Computed values

- Zn15Hg8Mg8CaSe32 [P-4, no. 81]: HSEsol calculated band gap with spin-orbit coupling 1.80 eV, density 5.55 g/cm³, energy above competing phases 36 meV/atom
- AlGa7As8 [F-43m, no. 216]: hybrid DFT (HSE06) calculated band gap with spin-orbit coupling 1.43 eV
- W16Sc16PN47 [P1, no. 1]: r²SCANh calculated band gap with spin-orbit coupling 1.50 eV, density 7.69 g/cm³, energy above competing phases 121 meV/atom
- GaIn7P8 [F-43m, no. 216]: hybrid DFT (HSE06) calculated band gap with spin-orbit coupling 1.37 eV
- Rh7BiAg8S16 [Cm, no. 8]: HSEsol calculated band gap with spin-orbit coupling 0.54 eV, density 6.15 g/cm³, energy above competing phases 41 meV/atom
- W8SrBa7N24 [P1, no. 1]: hybrid DFT (HSE06) calculated band gap with spin-orbit coupling 2.29 eV, density 7.16 g/cm³, energy above competing phases 64 meV/atom
- Ga16Cu15LiTe16S16 [P1, no. 1]: r²SCANh calculated band gap with spin-orbit coupling 1.62 eV, density 5.30 g/cm³, energy above competing phases 42 meV/atom
- Ca7MgGe16O40 [Cm]: r²SCANh calculated band gap with spin-orbit coupling 4.69 eV, density 5.13 g/cm³, energy above competing phases 12 meV/atom
- Cd8CuAg15Si8S32 [P1, no. 1]: r²SCANh calculated band gap with spin-orbit coupling 2.13 eV, density 4.51 g/cm³, energy above competing phases 2 meV/atom
- Cu6SnWS8 [P-4m2]: hybrid DFT (HSE06) calculated band gap with spin-orbit coupling 0.73 eV, density 5.06 g/cm³, energy above competing phases 77 meV/atom; vs experiment: Cu6SnWS8 (kiddcreekite, F-43m): density 4.88 g/cm³
- W8Ti8AgTl7O40F8 [Cm, no. 8]: HSEsol calculated band gap with spin-orbit coupling 4.06 eV, density 6.53 g/cm³, energy above competing phases 27 meV/atom
- Cu16Si8PoSe16S7 [Pm, no. 6]: r²SCANh calculated band gap with spin-orbit coupling 1.65 eV, density 5.09 g/cm³, energy above competing phases 37 meV/atom
- Ga16Cu15AgTe16S16 [P1, no. 1]: r²SCANh calculated band gap with spin-orbit coupling 1.54 eV, density 5.39 g/cm³, energy above competing phases 43 meV/atom
- In8As8OS31 [P1, no. 1]: HSEsol calculated band gap with spin-orbit coupling 3.03 eV, density 3.46 g/cm³, energy above competing phases 85 meV/atom
- TiZr15Y16O56 [R-3m, no. 166]: hybrid DFT (HSE06) calculated band gap with spin-orbit coupling 4.43 eV
- Ga8Zn12Cd3Ag8SrS32 [P1, no. 1]: r²SCANh calculated band gap with spin-orbit coupling 2.69 eV, density 4.42 g/cm³, energy above competing phases 24 meV/atom
- Ga17AlO42As6 [P1, no. 1]: r²SCANh calculated band gap with spin-orbit coupling 4.53 eV, density 5.15 g/cm³, energy above competing phases 19 meV/atom
- Ta8SnZn15N24 [P1, no. 1]: hybrid DFT (HSE06) calculated band gap with spin-orbit coupling 1.59 eV, density 7.70 g/cm³, energy above competing phases 59 meV/atom
- La16Ga15AlO48 [R-3]: hybrid DFT (HSE06) calculated band gap with spin-orbit coupling 5.62 eV, density 7.22 g/cm³, energy above competing phases 17 meV/atom
- Gd3InMo6O24 [P1]: hybrid DFT (HSE06) calculated band gap with spin-orbit coupling 4.52 eV
- Zn15BeTa8N24 [P1]: r²SCANh calculated band gap with spin-orbit coupling 3.44 eV, density 7.75 g/cm³, energy above competing phases 13 meV/atom
- SnZnP14 [Pnma, no. 62]: hybrid DFT (HSE06) calculated band gap with spin-orbit coupling 1.90 eV, density 3.01 g/cm³; vs experiment: band gap 1.6 eV
- Zn24Hg7PbS32 [Cm, no. 8]: HSEsol calculated band gap with spin-orbit coupling 1.88 eV, density 5.25 g/cm³, energy above competing phases 22 meV/atom
- Cu15AgP16N32 [I-4, no. 82]: r²SCANh calculated band gap with spin-orbit coupling 3.03 eV, density 5.40 g/cm³, energy above competing phases 15 meV/atom